Computed values

tetragonal TaSn2 (space group I4/mcm, no. 140) by GGA-PBEsol -> volume 21.8 Å³ per atom; vs experiment: TaSn2 (Fddd): volume 22.04 Å³/atom (diffraction)
monoclinic CaBi2O4 (space group C2/m, no. 12) by GGA-PBEsol -> volume 17.1 Å³ per atom
hexagonal CoMg7Zn (space group P-6, no. 174) by PET-OMat-S (machine-learned potential) -> volume 19.7 Å³ per atom
antiperovskite Ca3SnO (space group Pm-3m, no. 221) by rMS-RPBEl -> volume 23.6 Å³ per atom; vs experiment: volume 22.59 Å³/atom (diffraction)
orthorhombic BaIrAl4 (space group Pmma, no. 51) by PET-OMat-S (machine-learned potential) -> volume 21.7 Å³ per atom
tetragonal FeCuO (space group P4/nmm, no. 129) by DFT-LDA (remark: not the ground state) -> volume 9.7 Å³ per atom
BaS (space group F-43m) by r²SCAN -> volume 43.5 Å³ per atom; vs experiment: BaS (Fm-3m): volume 32.58 Å³/atom (diffraction)
ZrFe4Si2 (space group P42/mnm) by PET-OMat-S (machine-learned potential) -> volume 12.6 Å³ per atom
tetragonal MnAlSi (space group P4/nmm, no. 129) by GGA-PBEsol -> volume 13.7 Å³ per atom
MgRuGa2 (space group P21/c) by r²SCAN -> volume 16.4 Å³ per atom
cubic KAg3ZrS4 (space group P-43m, no. 215) by GGA-PBEsol -> volume 26.1 Å³ per atom
YbIr2 (space group Fd-3m) by GGA-PBEsol (remark: doubtful: two programs disagree under PBEsol) -> volume 17.4 Å³ per atom; vs experiment: volume 17.37 Å³/atom (diffraction)